formula & space group & system & experiment & theory & remark & result \\
\hline
ZnSn₅O₆ & P4mm, No. 99 & - & - & PBE+D3(BJ) & - & computed minimum vertical band gap 1.185 eV \\
YScAlN3 & Imm2 & +3.6% uniaxial strain along [001] & - & LDA & - & E_strained − E_unstrained 16.00 meV atom⁻¹; uniaxial stress (+ tensile, − compressive) 12.47 GPa \\
Sn₂Fe & Fmmm, No. 69 & -2% axial strain in the [001] direction & - & GGA-PBEsol & - & distance from Fe to its farthest first-shell neighbor 2.747 Å; average strain perpendicular to the loading direction 0.393 % \\
VNiSbO₆ & Cc, No. 9 & - & - & GGA-PBEsol & not the ground state & average volume per atom 14 A^3/atom \\
CrTiSb & P-62m, No. 189 & - & - & PET-OMat-S (machine-learned potential) & - & C44 50.06 GPa; ν_VRH 0.359; longitudinal wave velocity of the polycrystalline aggregate 4.462 km/s; transverse acoustic velocity vT in polycrystalline form 2.090 km/s; θD from the mean sound velocity 269.2 K \\
IrRu₂Nb & Fm-3m, No. 225 & - & - & PW91 & - & computed E_gap 0.0 eV \\
PbZn & Pmma, No. 51 & - & - & GGA-PBE & - & computed E_gap 0.0 eV \\
CoRhFe₂ & Cmmm, No. 65 & - & - & GGA-PBEsol & doubtful & a 5.772 Å; cell length c 2.890 Å \\
Al₄GaP₄As & R3m, No. 160 & - & - & r2SCAN+D4 & without LO-TO splitting & ω_max(Γ) 482 cm-1 \\
GaAlN2 & P3m1 & P3m1 order with 17% unlike pairs & - & revPBE & - & average volume per atom 12 A^3/atom \\
CuPt-ordered GaInP₂ & R3m, No. 160 & 1.5 GPa & Ga0.5In0.5P (CuPt-ordered, R3m) at ambient pressure: band gap = 1.85 eV (298 K, ordered alloy, smallest gap observed) & HSE06@PBE & - & computed minimum vertical band gap 1.564 eV \\
CdZnMg₄O₆ & Pm, No. 6 & (001) biaxial strain, ε = +0.5% & - & MACE-MPA-0 (machine-learned potential) & - & E_strained − E_unstrained 0.500 meV atom⁻¹; mean in-plane stress σ∥ (positive = tensile) 1.521 GPa \\
CdPbS2 & P-4m2 & on the lattice of CdHgS2 & - & BLYP & without LO-TO splitting & ω_max(Γ) 286 cm-1 \\
3R-WS2 & R3m & - & volume = 17.74 Å³/atom (diffraction) & LDA & - & average volume per atom 17 A^3/atom \\
O3-NaCoO2 & R-3m & - & a = 2.888, c = 15.599 Å (rhombohedral layered, 300 K, hexagonal setting, powder XRD) & GGA-PBEsol & - & a 2.890 Å; cell length c 15.38 Å; ρ_calc 5.100 g cm⁻³; mean nearest-neighbour distance 2.023 Å; shortest center-to-vertex distance in the Na coordination polyhedron 2.314 Å; distance from Na to its farthest first-shell neighbor 2.314 Å \\
NiW & R-3m, No. 166 & - & - & LAK & doubtful: it includes the strain energy of another functional's geometry & formation energy 0.4 eV atom⁻¹ \\
MgZrTiO5 & Amm2 & - & - & GGA-PBEsol & doubtful & effective mass of electrons 2.83 m_0 \\
Ru₇Nb₂Ta₅ & P4/mmm, No. 123 & - & - & MACE-MPA-0 (machine-learned potential) & - & lowest optical-branch frequency at the BZ center (negative for an imaginary mode) 20.15 cm-1 \\
Al4SbAs3 & P-43m & - & - & GGA-PBE & doubtful & mean electronic dielectric constant ε∞ 10.56 \\
Ti₂SrBaO₆ & P4/mmm, No. 123 & (110) biaxial strain, ε = -1% & - & GLLB-SC & - & effective mass of electrons 0.75 m_0 \\
TiO2-II & Pbcn & +0.5% uniaxial strain along [001] & unstrained TiO2 (anatase, I41/amd): hole mass = 0.8 m_e (298 K) & GFN1-xTB (tight binding) & - & directionally averaged hole effective mass (harmonic mean) 1.145 m_0; E_strained − E_unstrained 0.162 meV atom⁻¹; uniaxial stress (+ tensile, − compressive) 1.090 GPa \\
Rh & Fm-3m, No. 225 & - & bulk modulus = 264.78 GPa (298 K) & GGA-PBE & - & bulk modulus 252 GPa \\
CoYSrO₄ & Cmmm, No. 65 & Amm2 site ordering, fraction of unlike pairs = 67% & - & AM05 & doubtful & near-Fermi-level density of states (DOS, window half-width ≈ 0.4 eV) 0.382 states/eV per atom; DOS spin polarization near EF -23.88 % \\
W₄SSe₇ & P3m1, No. 156 & (0001) biaxial strain, ε = +2.4% & - & GGA-PBE & - & directionally averaged hole effective mass (harmonic mean) 0.813 m_0 \\